{"formula": "ZrNb₂MoN₄", "sg": "P2/m", "xc": "WC", "volume [Å³ per atom]": 10.9}
{"formula": "L10 AuAg", "case": "+3% [100] uniaxial strain", "xc": "PBE", "lowest optical phonon at the zone centre (negative if imaginary) [cm⁻¹]": 94.61}
{"formula": "Ti2PtNiSi2", "sg": "P21/m", "xc": "SCAN", "density of states within about 0.4 eV of the Fermi level [states/eV per atom]": 0.450}
{"formula": "SbB₅N₆", "sg": "Amm2", "xc": "GFN1-xTB (tight binding)", "lowest optical phonon at the zone centre (negative if imaginary) [cm⁻¹]": -562.1}
{"formula": "Fe₃In", "sg": "Pm3̄m", "xc": "PBE", "formation energy [eV per atom]": 0.16}
{"formula": "cadmium hafnate", "sg": "Cm", "xc": "PBE", "mean electron effective mass [electron masses]": 0.34}
{"formula": "tungsten(IV) sulfide", "sg": "P6₃/mmc", "xc": "GFN1-xTB (tight binding)", "volume [Å³ per atom]": 17.1, "experiment": "volume = 17.68 Å³/atom (diffraction)"}
{"formula": "WTa₃Se₄Te₄", "sg": "P3m1", "case": "+1.5% [0001] uniaxial strain", "xc": "rVV10", "remark": "doubtful", "density of states within about 0.4 eV of the Fermi level [states/eV per atom]": 0.603}
{"formula": "TaSnS₃Se", "sg": "P3m1", "xc": "PBEsol", "density of states within about 0.2 eV of the Fermi level [states/eV per atom]": 0.337}
{"formula": "NbNi₉Ga₂", "sg": "P4/mmm", "xc": "rSCAN", "remark": "doubtful: it includes the strain energy of another functional's geometry", "formation energy [eV per atom]": -0.31}
{"formula": "HfNi₄Ge₂", "sg": "P4₂/mnm", "xc": "PBE", "volume [Å³ per atom]": 13.3}
{"formula": "NbMo₇", "sg": "Im3̄m", "xc": "MACE-MPA-0 (machine-learned potential)", "formation energy [eV per atom]": -0.05}
{"formula": "WMo₂C₃", "sg": "P6̄m2", "case": "pressure: 9 GPa", "xc": "PBEsol", "density of states within about 0.2 eV of the Fermi level [states/eV per atom]": 0.186}
{"formula": "sodium ferrate(VI)", "sg": "Cmcm", "case": "biaxially strained by -1.6% in the (001) plane", "xc": "r²SCAN", "net magnetic moment [μB per atom]": 0.29}
{"formula": "TaWSe₄", "sg": "P2/m", "xc": "rev-vdW-DF2", "volume [Å³ per atom]": 21.1}
{"formula": "RuGe", "sg": "Pm-3m", "case": "+1.2% uniaxial strain along [001]", "xc": "PBE", "calculated band gap [eV]": 0.00, "experiment": "unstrained RuGe (B20 cubic, P213): band gap = 0.15 eV (ceramic, electrical resistivity)"}
{"formula": "RuFeTe4", "sg": "P2/m", "xc": "MACE-MPA-0 (machine-learned potential)", "volume [Å³ per atom]": 22.5}
{"formula": "TiSnSe₄", "sg": "P2/m", "xc": "optB88-vdW", "lowest optical phonon at the zone centre (negative if imaginary) [cm⁻¹]": -35.76}
{"formula": "rocksalt vanadium(III) nitride", "sg": "Fm3̄m", "xc": "rev-vdW-DF2", "density of states within about 0.2 eV of the Fermi level [states/eV per atom]": 0.854, "mean Fermi velocity [10⁵ m/s]": 4.328}
{"formula": "MnFeNi₆", "sg": "P4/mmm", "case": "+1% [001] uniaxial strain", "xc": "MEAM (force field)", "energy relative to the unstrained cell [meV/atom]": 0.492, "uniaxial stress, positive in tension [GPa]": 1.379}
{"formula": "CaCrFeO₄", "sg": "Pmmn", "xc": "r²SCAN", "net magnetic moment [μB per atom]": 0.00}
{"formula": "hcp cobalt metal", "sg": "P6₃/mmc", "case": "biaxially strained by +2.4% in the (0001) plane", "xc": "MEAM (force field)", "lowest optical phonon at the zone centre (negative if imaginary) [cm⁻¹]": 162.3}
{"formula": "LaOBiS₂", "case": "nanosheet, strained -0.8% along both in-plane axes", "xc": "PET-OMat-S (machine-learned potential)", "energy relative to the unstrained cell [meV/atom]": 1.512, "mean in-plane stress, positive in tension [N/m]": -1.886}
{"formula": "Sr2ZrTiO6", "sg": "P4/mmm", "xc": "LDA", "volume [Å³ per atom]": 12.7}
{"formula": "anti-Ruddlesden-Popper Ca₄P₂O", "case": "biaxially strained by +1.5% in the (110) plane", "xc": "HSE06@PBE", "calculated band gap [eV]": 2.23}
{"formula": "hcp Cu", "sg": "P63/mmc", "case": "+1.2% biaxial strain in the (11-20) plane", "xc": "PET-OMat-S (machine-learned potential)", "remark": "without LO-TO splitting", "highest zone-center phonon frequency [cm⁻¹]": 232}
{"formula": "In3Ga2SbN6", "sg": "P3m1", "xc": "GFN1-xTB (tight binding)", "volume [Å³ per atom]": 15.4}
{"formula": "NiCoSi", "sg": "Pnma", "xc": "PBE", "volume [Å³ per atom]": 10.9}
{"formula": "Pd₃Ag₂Cu₇", "sg": "P4̄m2", "xc": "AM05", "remark": "doubtful: it includes the strain energy of another functional's geometry", "formation energy [eV per atom]": -0.05}
{"formula": "NaYbS2", "sg": "R-3m", "case": "+2% uniaxial strain along [0001], other dimensions held", "xc": "HSE06", "remark": "4f levels left out", "calculated smallest direct gap [eV]": 4.288}
{"formula": "Ba2ZrTiO6", "sg": "P4/mmm", "case": "+3.6% shear strain between [100] and [001]", "xc": "PBE", "remark": "doubtful", "mean electron effective mass [electron masses]": 0.66}
{"formula": "cubic perovskite KNiF3", "sg": "Pm-3m", "case": "+1.2% uniaxial strain along [110]", "xc": "PBE+U", "remark": "doubtful", "hole mass (harmonic mean over directions) [m_e]": 6.240}